According to DFT (r2SCAN), Ba2CaRuSb3 [P1] has a volume per atom of 33.1 Å³/atom.

According to DFT (r2SCAN), Ba2LuO5 [P-1] has a volume per atom of 17.3 Å³/atom.

According to DFT (r2SCAN), TiZnSn6 [Fm-3m] has a volume per atom of 23.8 Å³/atom.

At the DFT (r2SCAN) level, CaLa2IrO6 [P21/c] shows a volume per atom of 13.7 Å³/atom.

According to r2SCAN+rVV10, Hf2WO7 [P21/c] has a volume per atom of 12.2 Å³/atom.

At the DFT (r2SCAN) level, Au5BO4 [P21/c] shows a volume per atom of 14.7 Å³/atom.

According to r2SCAN+rVV10, Zn3Sb2P4 [P21/c] has a volume per atom of 22.9 Å³/atom.

According to r2SCAN+U, Mg3V5O8 [P42/mmc] has a volume per atom of 9.8 Å³/atom.

According to DFT (r2SCAN), Al3O5 [P-1] has a volume per atom of 9.6 Å³/atom.

At the DFT (r2SCAN) level, Co2CuGe3 [P21] shows a volume per atom of 13.0 Å³/atom.

At the DFT (r2SCAN) level, Ba3Ru2P4 [P-1] shows a volume per atom of 26.3 Å³/atom.

According to DFT (r2SCAN), FeGeAs [Pmn21] has a volume per atom of 16.0 Å³/atom.

At the DFT (r2SCAN) level, ordered TiCu2In0.75Al0.25 [Pm-3m] shows a volume per atom of 14.5 Å³/atom.

According to r2SCAN+rVV10, CoHfS3 [C2/m] has a volume per atom of 20.5 Å³/atom.

According to r2SCAN+U+rVV10, BiTi2O5 [C2/m] has a volume per atom of 13.9 Å³/atom.

In the lab, Cs2AgVS4 (Fddd) shows a volume of 30.87 Å³/atom (diffraction). According to hybrid DFT (HSE06), Cs2AgVS4 [Fddd] has a volume per atom of 32.3 Å³/atom.

At the r2SCAN+rVV10 level, ZnTi2GeS6 [P-1] shows a volume per atom of 19.6 Å³/atom.

According to DFT (r2SCAN), Mn2Ni3Ga [Cmmm] has a volume per atom of 12.2 Å³/atom.

At the DFT (r2SCAN) level, MnAlSi2 [C2/m] shows a volume per atom of 16.1 Å³/atom.

In the lab, NaNiO2 (C2/m) shows a volume of 9.98 Å³/atom (diffraction). At the r2SCAN+U level, O'3-NaNiO2 [C2/m] shows a volume per atom of 9.8 Å³/atom.

According to DFT (r2SCAN), Mg6Ga2O9 [R-3m] has a volume per atom of 10.1 Å³/atom.

At the DFT (r2SCAN) level, BaAg3P [I4/mmm] shows a volume per atom of 22.4 Å³/atom.

At the DFT (r2SCAN) level, LaSc2N3 [C2/m] shows a volume per atom of 13.5 Å³/atom.

According to r2SCAN+rVV10, NbMoMn3P5 [P-6m2] has a volume per atom of 14.1 Å³/atom.